DFT results

According to CHGNet 0.3.0 (machine-learned potential), sodium tantalum niobium oxide (Na2TaNbO6) [R3] (+2% biaxial strain in the (0001) plane, other dimensions held) has an energy relative to the unstrained cell of 6.471 meV/atom and a mean in-plane stress, positive in tension of 3.904 GPa.
According to DFT (LDA), CdGeN2 [P3m1] has a formation energy of 0.08 eV/atom.
According to DFT-r2SCAN, CuIn [R-3m] has a formation energy of 0.17 eV/atom.
According to DFT-PBE, BaH2 [Fm-3m] (remark: without LO-TO splitting) has a highest zone-center phonon frequency of 742 cm-1.
At the DFT-PBEsol level, nickel cadmium silicide (Ni4Cd3Si3) [Pm] (+1.6% biaxial strain in the (100) plane) shows a longest distance from Cd to its first shell of neighbours of 3.143 Å and a strain normal to the (100) plane of -1.623 %.
According to DFT-PBE, sodium tin phosphide (NaSnP) [P6_3mc] has a calculated band gap of 0.61 eV. When it is measured, the band gap is 0.95 eV (powder, diffuse reflectance).
At the PET-OMat-S+D3(BJ) (machine-learned potential) level, pyrite-type MgTe2 [Pa-3] (+1.5% biaxial strain in the (111) plane) (remark: without LO-TO splitting) shows a highest zone-center phonon frequency of 227 cm-1.
According to DFT-PBEsol, gold aluminum telluride (AuAlTe2) [R3m] has a volume of 30.2 Å³/atom.